First-principles data

crystal	space group	theory	volume [Å³/atom]	expt.
YFe11Si	P4/nmm	PBEsol	12.3	-
beta-tin selenide	-	vdW-DF3-opt2	26.6	SnSe (Fm-3m): volume = 27.27 Å³/atom (diffraction)
CsRbSn2I4Br2	P2_1	r2SCAN+rVV10	42.1	-
Ba7Ca8Ni(O2)16	P1	PBE0	14.8	-